{"compound": "KPbPu2Cl8", "space_group": "Pmmm", "method": "r2SCAN+rVV10", "m(Pu) [μ_B]": 5.17}
{"compound": "CeIr3Si2", "space_group": "P6/mmm", "method": "DFT-r2SCAN", "mean atomic volume [Å3/atom]": 16.6, "measured": "CeIr3Si2 (Imma): volume 16.33 Å³/atom (diffraction)"}
{"compound": "Y(OH)3", "space_group": "R-3", "method": "DFT-r2SCAN", "DOS effective mass md* of the conduction band [mₑ]": 0.53, "conduction band effective density of states Nc at 300 K [cm⁻³]": 9.6e+18, "energy difference between the first and second conduction bands [eV]": 1.28, "hole effective mass mp* [mₑ]": 6.7, "DOS effective mass m*_DOS (holes) [mₑ]": 10, "effective density of states in the valence band at 300 K [cm⁻³]": 7.9e+20}
{"compound": "CaNiGe2O6", "space_group": "C2/c", "method": "r2SCAN+U", "ratio of bulk modulus to shear modulus": 2.06, "longitudinal wave velocity [km s⁻¹]": 6.26, "shear sound velocity [km s⁻¹]": 3.40, "average sound velocity [km s⁻¹]": 3.79, "θ_Debye [K]": 496, "glass limit of κ_lat [W/m·K]": 1.4}
{"compound": "ScPtAl2", "space_group": "Cmcm", "method": "DFT-r2SCAN", "C44 [GPa]": 72.5, "C55 [GPa]": 101, "C66 [GPa]": 54.3}
{"compound": "NaCr2PaO8", "space_group": "I-4m2", "method": "DFT-r2SCAN", "2p-projected electron count per O site in the occupied bands": 4.7, "occupied O 2p band centre relative to the VBM [eV]": -3.98}
{"compound": "HgCo(SCN)4", "space_group": "I-4", "method": "DFT-r2SCAN", "∂Eg/∂p [meV/GPa]": -168, "theoretical V(dE_g/dV) [eV]": 1.07, "theoretical slope of the minimum direct gap vs. ln(V/V0) [eV]": 0.53, "fractional change in magnetic moment per fractional change in volume": 0.00, "hydrostatic bulk modulus [GPa]": 6.4}
{"compound": "K2NiS2", "space_group": "Immm", "method": "r2SCAN shifted to the HSE06 gap", "RI at 589 nm (along a)": 2.53, "real part of the refractive index for E ∥ b at 589 nm": 2.18, "RI at 589 nm (along c)": 1.92}